[SevenNet-0 (machine-learned potential)] antifluorite lithium telluride [Fm3̄m]: cell volume per atom = 22.9 Å^3/atom [experimental value: volume = 22.93 Å³/atom (diffraction)]
[PBE] silicon (Si), (001) face, 8.2 Å film, hydrogen-capped: electron affinity = 3.67 eV
[vdW-DF2] AgAs₂CuMg₂ [P4̄m2], (001) face, 6.6 Å film (remark: doubtful: it includes the strain energy of another functional's geometry): γ_surf = 0.41 J m-2
[SevenNet-l3i5 (machine-learned potential)] ordered Hf₀.₅Zr₀.₅O₂ [Pmmn], (100) face, 7.1 Å film: γ_surf = 0.89 J m-2